GFN1-xTB (tight binding) run on bismuth monotelluride in Fm-3m, +1.5% biaxial strain in the (110) plane finished: volume = 30.8 Å³/atom; vs measured: unstrained BiTe (Fm-3m): volume 33.85 Å³/atom (diffraction)
r2SCAN run on InGa2As2Sb in P3m1 finished: volume = 26.8 Å³/atom